Crystal & Symmetry & Functional & Unit-cell edge length a [Å] & experimental value \\
\hline
Cs$_{2}$NaBiCl$_{6}$ & Fm-3m, #225 & r²SCAN-L & 10.826 & a = 10.843 Å (298 K, diffraction) \\
CeS & Fm-3m, #225 & revPBE & 5.740 & a = 5.778 Å (cubic) \\